formula  symmetry  system  functional  remark  result  expt.
SiGe7  P-43m  -  r2SCAN  -  lowest optical phonon at the zone centre (negative if imaginary) 82.76 cm⁻¹  -
HfC  P6_3mc  -  revPBE  -  volume 16.1 Å³/atom  -
HfGeO4  I41/a  -1.5% biaxial strain in the (001) plane  rev-vdW-DF2  -  electron effective mass 0.72 m_e  -
W3Mo4  Fmmm  +0.8% isotropic strain within the (001) plane  EAM (force field)  -  energy relative to the unstrained cell 3.068 meV/atom; mean in-plane stress, positive in tension 3.843 GPa  -
scheelite SrWO4  I4_1/a  -  r2SCAN  -  volume 14.7 Å³/atom  -
YSiGeNbS8  I-4m2  -1% biaxial strain in the (001) plane  LDA  -  energy relative to the unstrained cell 2.174 meV/atom; mean in-plane stress, positive in tension -1.594 GPa  -
GeSi3O8  P3  at 1.5 GPa  rigid-ion Morse (force field)  -  volume 17.2 Å³/atom  -
GeSb2Te4  -  isolated sheet, uniaxially strained in-plane by -0.5%, normal to a shortest lattice vector  rSCAN  -  computed band gap 0.49 eV  -
Pb2ZrRuO6  P4/mmm  -  SevenNet-0 (machine-learned potential)  without LO-TO splitting  highest zone-center phonon 636 cm-1  -
CsK3Cl4  Pm-3m  +0.8% isotropic strain within the (001) plane  PBE  without LO-TO splitting  highest zone-center phonon 160 cm-1  -
YVO3  Imma  +2% [010] uniaxial strain  WC  -  density of states within about 0.2 eV of the Fermi level 0.510 states/eV per atom; spin polarisation near the Fermi level 99.46 %; largest spin moment on one atom 1.414 μB  unstrained YVO3 (low-temperature perovskite phase (below 75 K), Pnma): ordered moment = 1.72 μB (single crystal, for V, neutron diffraction magnetic refinement)
CdI2-type RhTe2  -  -  vdW-DF2  doubtful: it relaxed to a cell whose proportions differ from the given one's by over 8%  density of states within about 0.2 eV of the Fermi level 0.692 states/eV per atom; mean Fermi velocity 4.570 10⁵ m/s  -
Ge4SnC3  P3m1  -  PBE  -  volume 16.2 Å³/atom  -
TiSiC2  Cm  +0.8% isotropic strain within the (001) plane  PET-OMat-S (machine-learned potential)  -  energy relative to the unstrained cell 1.498 meV/atom; mean in-plane stress, positive in tension 2.516 GPa  -
Ba4PbTi5O15  P4/mmm  -1% uniaxial strain along [110]  MACE-MPA-0 (machine-learned potential)  -  energy relative to the unstrained cell 1.084 meV/atom; uniaxial stress, positive in tension -2.684 GPa  -
hexagonal perovskite RbNiCl3  -  -2.25% isotropic strain within the (0001) plane  r2SCAN  doubtful  hole mass (harmonic mean over directions) 1.309 m_e  -
PbTiBr6  R3  -  vdW-DF2  -  formation energy -1.58 eV/atom  -
HfSiO4  P-6m2  -4.5% isotropic strain within the (0001) plane  HSE06@PBE  -  computed smallest direct gap 5.992 eV  -
CdHgZnTe3  P3m1  -  PET-MAD-S 1.6 (machine-learned potential)  -  bulk modulus 41 GPa  -
Sn2GeSiS8  Cmm2  -  MACE-MPA-0 (machine-learned potential)  -  lowest optical phonon at the zone centre (negative if imaginary) -227.2 cm⁻¹  -
CrB4  Immm  -  PET-OMAD-S (machine-learned potential)  -  volume 7.3 Å³/atom  volume = 7.48 Å³/atom (293 K, diffraction)
CoCu2  P-3m1  -  r2SCAN  -  computed band gap 0.00 eV  -
MgF2  Imma  started as C2/m  AM05  doubtful: it includes the strain energy of another functional's geometry  energy relative to the Imma structure -0.07 meV/atom  -
Na2Te  Pnma  -  LDA  -  computed band gap 1.42 eV  -